Computed values

crystal  symmetry  case  experiment  method  remark  result
In5Al2P7  Cm  -  -  HSE06@PBE  -  calculated widest band gap in the vicinity of the Fermi level 1.873 eV; calculated gap between the highest occupied and lowest unoccupied levels 1.873 eV
In4GaP4As  Cm  neutral As-on-P antisite (site 3 of 4), 30-atom cell  -  LAK  -  calculated widest band gap in the vicinity of the Fermi level 0.746 eV; calculated gap between the highest occupied and lowest unoccupied levels 0.746 eV
Ca2NF  R-3m  neutral missing nitrogen atom (VN), periodic cell with 28 atoms  -  HSE06@PBE  doubtful  calculated widest band gap in the vicinity of the Fermi level 1.130 eV
monoclinic Li2MnO3  -  -  optical gap 2.03 eV (roughly, at an unstated temperature, from the optical absorption edge)  DFT-r2SCAN  -  calculated widest band gap in the vicinity of the Fermi level 2.724 eV; calculated gap between the highest occupied and lowest unoccupied levels 2.724 eV
WSeS  P-1  Bi substituting for Se (site 1 of 2), 1 in 8  WSeS (P3m1): optical gap 1.84 eV (film, 1 layer, photoluminescence band centre)  DFT-HSE06  -  calculated widest band gap in the vicinity of the Fermi level 0.917 eV; calculated gap between the highest occupied and lowest unoccupied levels 0.000 eV
Mg2CdZnTe4  Cm  neutral missing tellurium atom (VTe) (next to 3 Mg and 1 Zn), periodic cell with 32 atoms  -  PBE0  -  calculated widest band gap in the vicinity of the Fermi level 2.605 eV; calculated gap between the highest occupied and lowest unoccupied levels 2.605 eV
Pb2Si3C5  C2  neutral native lead interstitial (Pb_i), periodic cell with 30 atoms  -  HSE06@PBE  -  calculated widest band gap in the vicinity of the Fermi level 0.784 eV; calculated gap between the highest occupied and lowest unoccupied levels 0.784 eV
InGa2AlP4  P-4m2  -  -  DFT-HSE06  -  calculated widest band gap in the vicinity of the Fermi level 2.150 eV; calculated gap between the highest occupied and lowest unoccupied levels 2.150 eV
LaSc2RuO6  R3  N substituting for O (3-fold site), 1 in 24  -  DFT-r2SCAN  -  calculated widest band gap in the vicinity of the Fermi level 0.686 eV; calculated gap between the highest occupied and lowest unoccupied levels 0.575 eV
SnGeSiN4  Pm  substitutional gallium on the germanium site (GaGe) (site 1 of 2), 1 in every 4 substituted  -  HSEsol  -  calculated widest band gap in the vicinity of the Fermi level 1.714 eV; calculated gap between the highest occupied and lowest unoccupied levels 0.000 eV; net μ_spin per cell 1 μ_B; maximum site-projected spin moment 0.311 μ_B
SrBiO2Cl  Cmcm  substitutional selenium on the chlorine site (SeCl), doped with 16.7% selenium  undoped SrBiO2Cl (Cmcm): band gap 3.5 eV (powder)  r²SCAN+D3(BJ)-ATM  -  calculated widest band gap in the vicinity of the Fermi level 3.200 eV; calculated gap between the highest occupied and lowest unoccupied levels 0.454 eV
YSeH  P-6m2  neutral missing selenium atom (VSe), periodic cell with 24 atoms  -  DFT-HSE06  -  calculated widest band gap in the vicinity of the Fermi level 1.037 eV; calculated gap between the highest occupied and lowest unoccupied levels 0.992 eV
BiBr3  P-31m  substitutional tellurium on the bromine site (TeBr), doped with 5.56% tellurium  -  PBE0@PBE  doubtful  calculated widest band gap in the vicinity of the Fermi level 2.406 eV
SrCaSi  Pnma  -  -  DFT-PBEsol  -  calculated widest band gap in the vicinity of the Fermi level 0.348 eV; calculated gap between the highest occupied and lowest unoccupied levels 0.348 eV
ZrS2  -  2D form  -  DFT-HSE06  -  calculated widest band gap in the vicinity of the Fermi level 1.907 eV; calculated gap between the highest occupied and lowest unoccupied levels 1.907 eV
cubic BaF2  -  -  band gap 10.6 eV  DFT-PBEsol  -  calculated widest band gap in the vicinity of the Fermi level 6.668 eV; calculated gap between the highest occupied and lowest unoccupied levels 6.668 eV
Ge2SiN4  I-42d  neutral silicon on the germanium site (SiGe), periodic cell with 28 atoms  -  rSCAN  -  calculated widest band gap in the vicinity of the Fermi level 3.123 eV; calculated gap between the highest occupied and lowest unoccupied levels 3.123 eV
Ti2Pt2GeSi  P-4m2  -0.75% biaxial strain in the (001) plane  -  DFT-HSE06  -  calculated widest band gap in the vicinity of the Fermi level 1.623 eV; calculated gap between the highest occupied and lowest unoccupied levels 1.623 eV
HgZnSiS4  I-4  substitutional germanium on the silicon site (GeSi), 1 in every 8 substituted  -  DFT-r2SCAN  -  calculated widest band gap in the vicinity of the Fermi level 2.171 eV; calculated gap between the highest occupied and lowest unoccupied levels 2.171 eV
Ga2Al4PAs5  P3m1  -  -  DFT-PBEsol  -  calculated widest band gap in the vicinity of the Fermi level 0.992 eV; calculated gap between the highest occupied and lowest unoccupied levels 0.992 eV
HfSnSi2O8  Cmm2  neutral missing oxygen atom (VO) (site 3 of 4), periodic cell with 24 atoms  -  HSE06@PBE  -  calculated widest band gap in the vicinity of the Fermi level 3.404 eV; calculated gap between the highest occupied and lowest unoccupied levels 3.404 eV
zinc-blende ZnS  F-43m  substitutional phosphorus on the sulfur site (PS), doped with 25% phosphorus  undoped ZnS (β, F-43m): band gap 3.6 eV (0 K)  RPBE  -  calculated widest band gap in the vicinity of the Fermi level 2.116 eV; calculated gap between the highest occupied and lowest unoccupied levels 0.000 eV
CdHgBr4  P-4m2  +0.75% biaxial strain in the (001) plane  -  PBE+D3(BJ)  -  calculated widest band gap in the vicinity of the Fermi level 1.685 eV; calculated gap between the highest occupied and lowest unoccupied levels 1.685 eV
SnSi7  P-43m  -  -  rSCAN  -  calculated widest band gap in the vicinity of the Fermi level 0.389 eV; calculated gap between the highest occupied and lowest unoccupied levels 0.389 eV